First-principles data

r2SCAN run on CuInSi2O6 [R3], Sb substituting for Si (site 1 of 2), 1 in 8 finished: a = 4.891 Å, atomic volume change ΔΩ/Ω0 = 5.018 %
HSE12 run on Sn3PO4F3 [#1], S substitutional on O (1-fold site), substitution level 1/12 finished: calculated largest Eg near the Fermi energy = 4.606 eV, calculated gap between the highest occupied and lowest unoccupied levels = 4.606 eV; vs lab value: Sn3PO4F3 (R3): optical gap 4.31 eV (at room temperature, by diffuse reflectance, on a powder)